Simulation summary

| formula | symmetry | method | result | measured |
|---|---|---|---|---|
| Rh2Pd3Bi4 | Cmcm | r²SCAN+rVV10 | density 12.28 g/cm³; energy above competing phases 18 meV/atom; cohesive energy 4.14 eV/atom; states at Fermi level 0.55 per eV per atom | - |
| Au2(O2)F6 | P21 | r²SCAN+rVV10 | calculated band gap 0.8 eV | - |
| ZnAl2Se4 | Imma | HSE06 hybrid DFT | calculated band gap 0.5 eV | ZnAl2Se4 (I-4): band gap = 3.52 eV (at 13 K, by optical spectroscopy, on a single crystal) |
| Pb5Se4Cl2 | C2/m | r²SCAN+rVV10 | magnetic moment 0.0 μB per atom | - |